DFT results

1. ordered Ta2Mo0.5W0.5 in Cmmm, No. 65: EAM (force field) B0 219 GPa
2. RuAsTe in P2_1/c, No. 14, +5.4% shear strain between [100] and [010]: DFT-HSE06 lowest optical-branch frequency at the BZ center (negative for an imaginary mode) 103.1 cm-1
3. TiCuZn in P6_3/mmc, No. 194: TM volume 13.7 Å3/atom
4. HgIn4Sb4S in R3m, +2% uniaxial strain along [1-100], other dimensions held: DFT-PBEsol (remark: without LO-TO splitting) top zone-centre optical mode 288 cm-1
5. InAlB2P4 in Pmm2, No. 25: DFT (LDA) Voigt–Reuss–Hill shear modulus 67.36 GPa, Hill Young's modulus EH 168.6 GPa, Voigt-Reuss-Hill Poisson ratio ν_VRH 0.251, Vickers hardness predicted by an empirical model 10.17 GPa, polycrystalline longitudinal sound velocity 7.430 km s⁻¹
6. Rb2AgInF6 in Fm-3m, No. 225: DFT-HSE06 volume 18.3 Å3/atom
7. Ta2NbGa2 in P4/mbm, No. 127: DFT-r2SCAN electronic DOS in a window of about ±0.2 eV centered on the Fermi energy 0.316 states/eV per atom, Voigt–Reuss–Hill shear modulus 113.9 GPa, Hill Young's modulus EH 285.5 GPa, elastic stiffness coefficient c11 329.9 GPa, elastic stiffness coefficient c12 126.3 GPa, elastic stiffness coefficient c13 133.3 GPa
8. B4P2AsSb in P-4m2, No. 115, -4.5% uniaxial strain along [001]: TM strain energy per atom 20.90 meV atom⁻¹, stress along the uniaxial loading direction (positive for tension) -10.68 GPa
9. CuInAl3GaO8 in R3m, No. 160, -1.5% biaxial strain in the (0001) plane: DFT-PBEsol strain energy per atom 4.617 meV atom⁻¹, average in-plane normal stress (+ tensile, − compressive) -4.989 GPa
10. PdNiAuIn in Pmmm, No. 47: DFT-HSE06 B0 152 GPa
11. Cd2Zn2SeTe3 in Cm: DFT-PBEsol volume 29.4 Å3/atom
12. CoAsO4 in C2/m, No. 12, -1.2% biaxial strain in the (100) plane: r2SCAN+D3(BJ) longest As bond length in the first coordination shell 1.879 Å, out-of-plane strain ε⊥ for the (100) orientation 0.779 %
13. HgPbS2 in Cm, No. 8: BEEF-vdW calculated bandgap energy 1.10 eV
14. WSiO4 in I4_1md, No. 109: DFT-HSE06 calculated direct band gap 1.910 eV
15. In2Al2SbAs3 in P-4m2, No. 115: DFT-HSE06 lowest optical-branch frequency at the BZ center (negative for an imaginary mode) 41.69 cm-1
16. Ag2HgSnS2Se2 in Fmm2, No. 42: DFT-HSE06 calculated bandgap energy 0.66 eV
17. ordered Si0.25Ge0.75 in R3m, No. 160, +1.5% biaxial strain in the (0001) plane: MACE-MPA-0 (machine-learned potential) volume 23.0 Å3/atom
18. Au3NbSeS2Te in Cm, No. 8: HISS B0 34 GPa
19. Ca2Mg2Au4AlGa in C222, No. 21, -4.5% biaxial strain in the (010) plane: PET-OMat-S (machine-learned potential) (remark: without LO-TO splitting) top zone-centre optical mode 333 cm-1
20. LaYMn2Ru2P4 in C222, No. 21: DFT-PBEsol B0 146 GPa
21. TaSi2C3 in P3m1: HSEsol calculated bandgap energy 0.00 eV
22. Hf2PdH2 in I4/mmm, No. 139: DFT (LDA) volume 11.9 Å3/atom
23. ordered Sn0.25Si0.75 in P3m1, No. 156, -3% uniaxial strain along [0001]: DFT-r2SCAN strain energy per atom 12.24 meV atom⁻¹, stress along the uniaxial loading direction (positive for tension) -5.609 GPa
24. In3GaSbPAs2 in Cm, No. 8: DFT (LDA) transverse acoustic velocity vT in polycrystalline form 2.267 km s⁻¹, Debye temperature (elastic) 251.3 K
25. BS in Fmm2, No. 42: DFT (LDA) volume 13.2 Å3/atom
26. Co2P2SeS in P2_1, No. 4: DFT-PBEsol transverse acoustic velocity vT in polycrystalline form 4.609 km s⁻¹, Debye temperature (elastic) 637.9 K
27. AlN in Fm-3m, No. 225, +1% biaxial strain in the (001) plane: HSE06+BSE 589 nm refractive index with excitonic contributions included 2.400 [experiment: unstrained AlN (P63mc): refractive index 2.15 (at 413.3 nm)]
28. PdS in P4_2/mmc, No. 131: PET-OMAD-S (machine-learned potential) volume 18.3 Å3/atom [experiment: PdS (P42/m): volume 17.08 Å³/atom (diffraction)]
29. Ag2CuIn in Pmmm, No. 47: HISS electronic DOS in a window of about ±0.2 eV centered on the Fermi energy 0.218 states/eV per atom, mean Fermi speed 14.57 10⁵ m/s
30. Lu2SiSe in P4/mmm, No. 123: DFT-PBEsol B0 82 GPa
31. Ti2TaGe3 in Pmmm, No. 47: MACE-MPA-0 (machine-learned potential) lowest optical-branch frequency at the BZ center (negative for an imaginary mode) -106.6 cm-1
32. InGa3As3Sb in P3m1, No. 156: DFT-PBEsol Voigt–Reuss–Hill shear modulus 31.62 GPa, Hill Young's modulus EH 80.55 GPa, elastic stiffness coefficient c11 102.9 GPa, elastic stiffness coefficient c12 42.57 GPa, elastic stiffness coefficient c13 28.71 GPa, elastic stiffness coefficient c33 128.5 GPa